Calculated properties

[HSE06] ordered Cd0.8Hg0.2Te (R3m), strained +1.5% in shear between [11-20] and [0001]: calculated smallest direct gap = 0.973 eV, energy relative to the unstrained cell = 0.324 meV/atom, shear stress = 0.196 GPa [experiment: unstrained Cd0.8Hg0.2Te (alloy, F-43m): band gap = 1.05 eV (300 K, optical transmission)]
[PBE0] As2Se3 (arsenic triselenide) (C2/m): calculated smallest direct gap = 1.677 eV [experiment: As2Se3 (phase not stated): smallest direct gap = 2.2 eV (single crystal, optical absorption and photoconduction)]
[HSE06] Ca4SeTe3 (Cmmm), +1.5% uniaxial strain along [010]: calculated smallest direct gap = 2.365 eV
[HSE06] Mg2SiSe4 (Fd-3m), at 1.5 GPa: calculated smallest direct gap = 1.059 eV
[DD-PBE0] ordered Rb0.5Na0.5InBr2 (P2/m): calculated smallest direct gap = 3.820 eV
[HSE06] GeSi2 (Imma), under uniaxial strain of +0.5% in the [010] direction: calculated smallest direct gap = 1.533 eV
[evGW0@r2SCAN] Ag2BaGeSSe3 (P1), under uniaxial strain of -2% in the [100] direction: calculated smallest direct gap = 1.651 eV
[HSE06] SnPb5Se6 (P-3m1): calculated smallest direct gap = 0.566 eV
[LDA] ordered WS1.5Te0.5 (P3m1), under uniaxial strain of +2% in the [11-20] direction: calculated smallest direct gap = 0.870 eV
[r2SCAN-L] Pb2HgSn3Se6 (C2/m), -1% uniaxial strain along [010]: calculated smallest direct gap = 0.554 eV
[HSE06] Be4TeO7 (F-43m): calculated smallest direct gap = 3.513 eV
[GW (G0W0 from r2SCAN)] argutite (germanium dioxide), under uniaxial strain of -0.8% in the [001] direction: calculated smallest direct gap = 4.318 eV [experiment: unstrained GeO2 (rutile, P42/mnm): band gap = 4.68 eV (10 K, optical absorption)]
[rVV10] Y2CBr2 (R-3m), strained +2.4% in shear between [11-20] and [0001]: calculated smallest direct gap = 0.896 eV
[DSH] BaZrO3 (barium zirconate) (I4/mcm), biaxially strained by +3% in the (001) plane: calculated smallest direct gap = 5.687 eV [experiment: unstrained BaZrO3 (cubic perovskite, Pm-3m): smallest direct gap = 4.89 eV (UV-visible transmittance)]
[HSE06] TiCu4Te4 (I-42m), under uniaxial strain of -0.75% in the [110] direction: calculated smallest direct gap = 1.832 eV
[GW (G0W0 from HSE06)] ordered CdSe0.5Te0.5 (R3m): calculated smallest direct gap = 1.329 eV
[CAM-B3LYP] beta-gallium selenide, under uniaxial strain of +0.75% in the [1-100] direction: calculated smallest direct gap = 4.279 eV [experiment: unstrained GaSe (P63/mmc): smallest direct gap = 1.97 eV (powder, diffuse reflectance)]
[r2SCAN] AgBiSTe (R3m): calculated smallest direct gap = 1.478 eV
[PBE0] K2BaCdBiSb (I212121): calculated smallest direct gap = 1.351 eV
[vdW-DF3-opt1] LiBaBi (P4/nmm): calculated smallest direct gap = 0.163 eV
[DD-PBE0] Hg3CdSnS5 (R3m): calculated smallest direct gap = 0.851 eV
[HSE06] ZnPbSSe (P63mc): calculated smallest direct gap = 2.274 eV
[rVV10] Mg2CdHgSe4 (Pm): calculated smallest direct gap = 0.757 eV
[HISS+SOC] NaCdIrH6 (F-43m), at 2.5 GPa: calculated smallest direct gap = 5.536 eV
[revTPSS] Li2InAlS2Se2 (C2): calculated smallest direct gap = 2.761 eV
[TASK] ordered Cs0.5K0.5CdAs (P-3m1): calculated smallest direct gap = 0.790 eV
[HSE06] AlLiMg2Se4 (Cm): calculated smallest direct gap = 2.868 eV
[PBEsol] CsKH2I4 (I422), at 2 GPa: calculated smallest direct gap = 3.763 eV
[HISS] ordered InP0.25As0.75 (P3m1): calculated smallest direct gap = 0.931 eV
[r2SCANh] ScGa5N6 (P3m1): calculated smallest direct gap = 3.171 eV
[HSE06] AuScS2 (R-3m): calculated smallest direct gap = 3.104 eV
[r2SCAN] CaK2IBr3 (Cm), under uniaxial strain of +1% in the [010] direction: calculated smallest direct gap = 4.277 eV